Formula & Space group & System & Method & Remark & Result & lab value \\
\hline
Cu3CS & Amm2 & - & DFT (r2SCAN) & - & mean density of states in a window of roughly ±0.2 eV centred on E_F 0.493 states/eV per atom & - \\
CoNiGe4 & R-3m & - & DFT-PBEsol & - & unit-cell parameter a 3.972 angstrom; cell length c 19.48 angstrom; crystal density 7.636 g/cm3; mean nearest-neighbor separation 2.417 angstrom; shortest Ni–X distance (X in the first shell) 2.444 angstrom; maximum first-shell bond length around nickel 2.466 angstrom & - \\
Sr3HfTiO7 & I4mm & +2% biaxial strain in the (110) plane & DFT-PBEsol & - & mean atomic volume 14.0 A^3/atom & - \\
ordered Mg0.4Hg0.6Se & Imm2 & - & GW (G₀W₀@PBE) & - & computed minimum vertical band gap 0.876 eV & - \\
Co3NiGeSi3 & R3 & - & MACE-MPA-0 (machine-learned potential) & - & bulk elastic modulus 218 GPa & - \\
B4N3P & Pmm2 & - & GFN1-xTB (tight binding) & doubtful & effective mass of electrons 0.72 m_e & - \\
ordered W0.375Mo0.625 & C2 & +2.4% biaxial strain in the (001) plane & DFT (r2SCAN) & - & maximum first-shell bond length around tungsten 2.804 angstrom; strain perpendicular to the (001) plane -2.021 % & - \\
FeO4 & C2/c & - & r2SCAN+D3(BJ) & - & mean atomic volume 12.7 A^3/atom & - \\
NaAsNBr & R3m & - & PET-MAD-S 1.6 (machine-learned potential) & - & formation energy -0.22 eV atom⁻¹ & - \\
Tb4Fe7Sn6 & Im-3m & - & DFT-PBE & - & unit-cell parameter a 8.689 angstrom & - \\
ZnTiCo6C2 & P4/mmm & - & DFT-PBEsol & doubtful & mean density of states in a window of roughly ±0.2 eV centred on E_F 0.407 states/eV per atom & - \\
NbWCo6 & P-6m2 & -2.4% biaxial strain in the (0001) plane & DFT-PBEsol & - & mean density of states in a window of roughly ±0.2 eV centred on E_F 0.946 states/eV per atom; strain energy 26.20 meV atom⁻¹; ⟨σ_∥⟩ (tension positive) -15.88 GPa & - \\
Sc3GaAlN5 & I4mm & - & MACE-MPA-0+D3(BJ) (machine-learned potential) & - & formation energy -1.47 eV atom⁻¹ & - \\
TaInPCl & - & sheet & HSEsol & - & computed VBM–CBM gap 0.00 eV & - \\
In5AlN6 & Cm & +2.25% uniaxial strain along [100], other dimensions held & PET-OMAD-S (machine-learned potential) & - & strain energy 5.051 meV atom⁻¹; uniaxial stress (+ tensile, − compressive) 4.857 GPa & - \\
AuCu3-type YIn3 & Pm-3m & - & DFT-PBE & - & mean density of states in a window of roughly ±0.2 eV centred on E_F 0.465 states/eV per atom & - \\
Ni6MoSi6 & P6/mmm & +2.4% biaxial strain in the (0001) plane & GFN1-xTB (tight binding) & - & minimum optical phonon frequency ω_min at the Γ point (imaginary modes negative) -109.9 cm-1 & - \\
hexagonal CdS & - & - & HSE06@PBE & - & computed VBM–CBM gap 1.99 eV & band gap 2.42 eV \\
TaPbSe2 & P-6m2 & at 3 GPa & DFT (r2SCAN) & - & mean density of states in a window of roughly ±0.2 eV centred on E_F 0.390 states/eV per atom; Fermi velocity averaged over the Fermi surface 5.341 10⁵ m/s & - \\
β-Ga2O3 & C2/m & +1% biaxial strain in the (001) plane & DFT-PBE & - & mean atomic volume 11.2 A^3/atom & unstrained Ga2O3 (C2/m): volume 10.44 Å³/atom (273 K, diffraction) \\
ScCu2InO4 & P2/m & - & GW (G₀W₀@PBE) & - & computed VBM–CBM gap 2.33 eV & - \\
Ca2SrTi3O9 & Amm2 & - & rigid-ion Morse (force field) & doubtful & mean atomic volume 11.6 A^3/atom & - \\
W3Ta & P2/m & on the lattice of W3Mo & DFT (r2SCAN) & - & computed VBM–CBM gap 0.00 eV & - \\
Ga2PAs & P3m1 & -3% biaxial strain in the (10-10) plane & r2SCAN+D3(BJ) & - & computed VBM–CBM gap 0.94 eV & unstrained Ga2PAs (alloy, F-43m): band gap 2.0 eV (300 K) \\
Cd3ZnSe2Te2 & P3m1 & -4.5% uniaxial strain along [0001] & DFT-PBE & without LO-TO splitting & ω_max(Γ) 214 cm-1 & - \\
Zr6CN5 & C2/m & +1% biaxial strain in the (010) plane & DFT (LDA) & - & mean density of states in a window of roughly ±0.4 eV centred on E_F 0.301 states/eV per atom & - \\
SeCrO6 & P4cc & at 2.5 GPa & DFT-PBEsol & - & unit-cell parameter a 4.712 angstrom; cell length c 8.555 angstrom; crystal density 3.969 g/cm3; mean nearest-neighbor separation 1.688 angstrom; mean bond length between the Se site and its 5 nearest neighbours 1.751 angstrom & - \\
MoSe2 & - & nanosheet & DFT-PBE & - & average in-plane Young's modulus of the sheet 103.4 N/m & - \\
Bi2O3 & Fd-3m & - & r2SCAN+D4 & - & formation energy -1.32 eV atom⁻¹ & Bi2O3 (monoclinic, P21/c): formation enthalpy -574 kJ/mol (298 K) \\
Zn3GeO4 & Cm & at 3 GPa & rev-vdW-DF2 & - & mean atomic volume 12.1 A^3/atom & - \\
PbSnO2 & P4mm & - & rev-vdW-DF2 & - & formation energy -1.36 eV atom⁻¹ & - \\
Rh & Fm-3m & - & PBE+SOC & - & mean density of states in a window of roughly ±0.2 eV centred on E_F 1.296 states/eV per atom; Fermi velocity averaged over the Fermi surface 6.001 10⁵ m/s & - \\